With GGA-PBEsol, we obtain for tetragonal Pb₂ZrTiO₆ [P4mm] (remark: without LO-TO splitting) an ω_max(Γ) of 783 cm^-1. Calculations on ZrW2Mo [P2/m] with EAM (force field) (remark: without LO-TO splitting) yield an ω_max(Γ) of 266 cm^-1. With PET-OMat-S (machine-learned potential), we obtain for orthorhombic YInAlN₃ [Imm2] (remark: without LO-TO splitting) an ω_max(Γ) of 574 cm^-1. With GGA-PBE, we obtain for rhombohedral NiZnSe₂ [R3̄m] (remark: without LO-TO splitting) an ω_max(Γ) of 195 cm^-1. Calculations on rhombohedral K₂ClBr [R3̄m] (+2.25% biaxial (0001) strain at constant perpendicular cell length) with GGA-PBE (remark: without LO-TO splitting) yield an ω_max(Γ) of 136 cm^-1. Calculations on tetragonal In₂PAs [P4̄m2] (under uniaxial strain of -2% in the [001] direction) with GGA-PBEsol (remark: without LO-TO splitting) yield an ω_max(Γ) of 300 cm^-1. Calculations on trigonal SnSi₇C₈ [P3m1] with MACE-MPA-0 (machine-learned potential) (remark: without LO-TO splitting) yield an ω_max(Γ) of 857 cm^-1. Calculations on rhombohedral YSc₃B₄O₁₂ [R32] with MACE-MPA-0+D3(BJ) (machine-learned potential) (remark: without LO-TO splitting) yield an ω_max(Γ) of 1237 cm^-1. Calculations on tetragonal Hf₄VC₅ [I4/mmm] with MACE-MPA-0 (machine-learned potential) (remark: without LO-TO splitting) yield an ω_max(Γ) of 714 cm^-1. With MACE-MPA-0 (machine-learned potential), we obtain for C15 TaV₂ (under uniaxial strain of +2% in the [001] direction) (remark: without LO-TO splitting) an ω_max(Γ) of 238 cm^-1. Calculations on trigonal NaAgB₂C₂ [P3̄m1] with PET-OMat-S (machine-learned potential) (remark: without LO-TO splitting) yield an ω_max(Γ) of 1015 cm^-1. With EAM (force field), we obtain for orthorhombic PtCu₃Al₈ [C222] (remark: without LO-TO splitting) an ω_max(Γ) of 295 cm^-1. Calculations on Na2AgSn [P63/mmc] with MACE-MPA-0 (machine-learned potential) (remark: without LO-TO splitting) yield an ω_max(Γ) of 164 cm^-1. With PET-OMat-S (machine-learned potential), we obtain for Cu3In3N2Bi2 [P4mm] (remark: without LO-TO splitting) an ω_max(Γ) of 463 cm^-1. Calculations on open-framework Si (Si24) with GGA-PBEsol (remark: without LO-TO splitting) yield an ω_max(Γ) of 528 cm^-1. Experiment gives Si (diamond cubic, Fd-3m) a highest zone-centre phonon of 520 cm⁻¹ (single crystal, micro-Raman). With MACE-MPA-0 (machine-learned potential), we obtain for tetragonal NbP [I4₁md] (-3% biaxial (001) strain at constant perpendicular cell length) (remark: without LO-TO splitting) an ω_max(Γ) of 354 cm^-1. When unstrained NbP (I41md) is measured, the highest zone-centre phonon is 391 cm⁻¹ (single crystal, Raman at room temperature).